Computed values

Calculations on PbLi2GeS4 (I-4, #82) with LAK yield a calculated band-gap energy of 1.74 eV. As measured, PbLi2GeS4 (tetragonal, I-42m) has a band gap of 2.41 eV. With WC, we obtain for AlB2-type yttrium diboride (+2.4% biaxial strain in the (0001) plane, other dimensions held) a calculated band-gap energy of 0.00 eV. In experiments on unstrained YB2 (P6/mmm), the band gap is 0 eV (metallic, no gap). With DFT-r2SCAN, we obtain for Ti3ZrO8 (C222, #21) a calculated band-gap energy of 2.66 eV. Calculations on cubic cadmium(II) fluoride with HSE06@PBE yield a calculated band-gap energy of 5.26 eV. Measurements on CdF2 (Fm-3m) find a band gap of 7.8 eV (an indirect gap, at an unstated temperature). With r²SCAN+rVV10, we obtain for Pd2NCl (P42, #77) a calculated band-gap energy of 0.00 eV. With GW (G0W0 from PBE), we obtain for aluminium telluride (Al2Te3) (R3, #146) a calculated band-gap energy of 1.49 eV. As measured, Al2Te3 (phase not stated) has a band gap of 2.5 eV. Calculations on α-quartz silicon dioxide (-1% biaxial strain in the (0001) plane) with HSE06@PBE yield a calculated band-gap energy of 7.58 eV. When unstrained SiO2 (quartz, P3121) is measured, the band gap is 9.0 eV (approximate). Calculations on PbGeSSe (Pmn21, #31) (+4.5% shear strain between [001] and [100]) with DFT-HSE06 yield a calculated band-gap energy of 0.68 eV. Calculations on SnZn4GeSi2N8 (P1, #1) with DFT (LDA) yield a calculated band-gap energy of 1.92 eV. With r²SCAN0, we obtain for AlSc2GaN4 (P2/m, #10) a calculated band-gap energy of 3.37 eV. With HSEsol, we obtain for NiMn2O3 (P-3m1, #164) a calculated band-gap energy of 2.84 eV. With DFT-PBE, we obtain for rock-salt AgBr (Fm-3m) a calculated band-gap energy of 0.69 eV. Measurements on AgBr (Fm-3m) find a band gap of 2.5 eV (powder, UV-vis diffuse reflectance). With DFT (LDA), we obtain for PtPd2NiSi4 (Pm) (+2% biaxial strain in the (001) plane, other dimensions held) a calculated band-gap energy of 0.00 eV. With DFT (LDA), we obtain for Ga4TeSe2S (P3m1, #156) (-4.5% biaxial strain in the (0001) plane) (remark: doubtful: the gap is so narrow that the bands may be crossed or inverted) a calculated band-gap energy of 0.04 eV. With PW91, we obtain for ZrTiV2O8 (Imm2) a calculated band-gap energy of 0.00 eV. With rev-vdW-DF2, we obtain for Ge2ZnO3 (P4mm, #99) a calculated band-gap energy of 0.87 eV. With DFT-PBEsol, we obtain for alpha-zinc dichloride a calculated band-gap energy of 4.03 eV. Calculations on GaIn3P3Sb (Pmm2, #25) (+3.38% shear strain between [001] and [100]) with DFT-HSE06 yield a calculated band-gap energy of 0.57 eV. Calculations on Ti2CTe2 (I4/mmm, #139) (at 6 GPa) with PBE+D3(BJ) yield a calculated band-gap energy of 0.00 eV. With DFT-PBEsol, we obtain for YVB4 (Pmmm) (on the lattice of YNbB4) a calculated band-gap energy of 0.00 eV. Calculations on lithium fluoride (LiF) with DFT-HSE06 yield a calculated band-gap energy of 11.01 eV. In experiments on it, the band gap is 13.6 eV (direct). With DFT-PBE, we obtain for Al2LuLaO6 (Imm2, #44) (-0.5% biaxial strain in the (100) plane) a calculated band-gap energy of 4.48 eV. Calculations on Ta2MoHg (Fm-3m) with DFT (LDA) yield a calculated band-gap energy of 0.00 eV. With DFT-HSE06, we obtain for a sheet of SnBiSbTe4 (remark: doubtful: the step to a band edge, which was taken from another method's bands, may not hold here) a calculated band-gap energy of 0.81 eV. With DFT-PBE, we obtain for NbW2TiO8 (P2/m, #10) a calculated band-gap energy of 0.00 eV. With DFT-HSE06, we obtain for ZnCdTe2 (P3m1, #156) a calculated band-gap energy of 1.70 eV. With DFT-PBEsol, we obtain for open-framework silicon (Si24) a calculated band-gap energy of 0.42 eV. As measured, it has a band gap of 1.3 eV (open-framework Si24, quasidirect). With HSE06@PBE, we obtain for MgCdTe2 (P3m1, #156) a calculated band-gap energy of 1.95 eV. Calculations on ZnCoTe2 (P-3m1, #164) (+1.5% uniaxial strain along [11-20], other dimensions held) with AM05 yield a calculated band-gap energy of 0.00 eV. Calculations on CuCd2GeO4 (Cm, #8) (on the lattice of Mg2CuGeO4) with DFT-PBE yield a calculated band-gap energy of 0.00 eV. With r²SCAN+rVV10, we obtain for ZnMgO2 (Imma, #74) a calculated band-gap energy of 2.49 eV. When ZnMgO2 (alloy, P63mc) is measured, the band gap is 4.5 eV (film). With WC, we obtain for Ti2Sr2Sb2OF2 (I4/mmm, #139) a calculated band-gap energy of 0.00 eV.